DFT results

1. orthorhombic BaMn$_2$Sb$_2$ (Fmmm, No. 69): r²SCAN (remark: doubtful: it relaxed to a cell whose proportions differ from the given one's by over 8%) calculated band gap 0.0 eV [experimental value: BaMn2Sb2 (tetragonal ThCr2Si2-type, I4/mmm): band gap = 0.41 eV (four-probe electrical resistivity)]
2. YIrZn (Cmcm): r²SCAN+SOC volume 19 Å³ per atom
3. Ca2LaAl9 (R-3m): r²SCAN volume 20 Å³ per atom
4. NaCl-type ScSe: r²SCAN (remark: without LO-TO splitting) top optical phonon 238 cm⁻¹
5. PtNiGe2 (Pmc21): optB88-vdW density of states within about 0.2 eV of the Fermi level 0.330 states/eV per atom
6. Cs2PdS2 (Immm): GGA-PBEsol hole mass (harmonic mean over directions) 1.063 m_e, shear modulus (Hill average) 15.17 GPa, Young's modulus (Hill average) 39.69 GPa, Poisson's ratio (Hill average) 0.308, longitudinal speed of sound in a polycrystal 3.243 km/s
7. trigonal AlB$_2$P$_2$Sb (P3m1, No. 156): r²SCAN volume 17 Å³ per atom
8. cubic Ba$_6$ZrS$_8$ (Fm$\bar{3}$m, No. 225): vdW-DF3-opt1 energy of formation -2.2 eV per atom
9. monoclinic NaAsS$_2$ (C2/c, No. 15): r²SCAN lowest optical phonon at the zone centre (negative if imaginary) 39.18 cm⁻¹, mean electronic relative permittivity 6.480, long-wavelength refractive index (mean over directions) 2.546
10. rhombohedral NaBi$_2$TaO$_6$ (R3, No. 146), (10$\bar{1}$0) plane strained biaxially by +1.5%: GGA-PBEsol volume 14 Å³ per atom
11. La2HfN (Immm): HSE density of states within about 0.2 eV of the Fermi level 0.491 states/eV per atom, mean Fermi velocity 4.454 10⁵ m/s, shear modulus (Hill average) 33.44 GPa, Young's modulus (Hill average) 84.41 GPa, Poisson's ratio (Hill average) 0.262, longitudinal speed of sound in a polycrystal 3.731 km/s
12. hexagonal TiZrSnC (P$\bar{6}$m2, No. 187): GGA-PBEsol calculated band gap 0.0 eV
13. triclinic ScZn$_2$SbS$_5$O (P1, No. 1): MACE-MPA-0 (machine-learned potential) shear modulus (Hill average) 25.14 GPa, Young's modulus (Hill average) 67.72 GPa, highest zone-centre vibration of the computed cell 553.3 cm⁻¹, energy of mixing from ScZn2SbO6 and ScZn2SbS6 in the R3 structure 19.00 meV/atom, Poisson's ratio (Hill average) 0.347, longitudinal speed of sound in a polycrystal 5.111 km/s
14. CaAl2Si2-type BaCd$_2$As$_2$: r²SCANh calculated band gap 1.1 eV [experimental value: band gap = 0.73 eV (powder, photoluminescence)]
15. SnSi5C6 (P3m1), -2.4% biaxial strain in the (0001) plane: PET-OMat-S+D3(BJ) (machine-learned potential) energy relative to the unstrained cell 21.11 meV/atom, mean in-plane stress, positive in tension -13.16 GPa
16. orthorhombic Bi$_3$SbS$_4$O$_4$ (Amm2, No. 38): SOGGA energy of formation -0.9 eV per atom
17. orthorhombic GaInPSb (I2$_1$2$_1$2$_1$, No. 24): GGA-PBEsol lowest optical phonon at the zone centre (negative if imaginary) 54.24 cm⁻¹
18. PbHg3S4 (I-42m): r²SCAN energy of formation -0.3 eV per atom
19. monoclinic Ag$_2$GeS$_3$ (Cc, No. 9), (010) plane strained biaxially by -1%: PET-OMAD-S (machine-learned potential) volume 21 Å³ per atom [experimental value: unstrained Ag2GeS3 (Cmc21): volume = 22.06 Å³/atom (diffraction)]
20. tetragonal Cd$_2$SPo (I$\bar{4}$2d, No. 122): PET-MAD-S 1.6 (machine-learned potential) volume 31 Å³ per atom
21. tetragonal CuInCl$_4$ (I$\bar{4}$, No. 82): GGA-PBEsol mean electron mass 0.48 electron masses
22. orthorhombic Pt$_5$Ag$_3$ (Cmmm, No. 65): GGA-PBEsol energy of formation 0.0 eV per atom
23. ZnV2O6 (Amm2), at 4 GPa: r²SCAN lowest optical phonon at the zone centre (negative if imaginary) -51.59 cm⁻¹, mean electronic relative permittivity 3.900, long-wavelength refractive index (mean over directions) 1.975
24. triclinic MnScAlS$_2$Se$_2$ (P1, No. 1): LDA+U (remark: doubtful: it includes the strain energy of another functional's geometry) energy of mixing from MnSc2S2Se2 and MnAl2S2Se2 in the P1 structure 9.160 meV/atom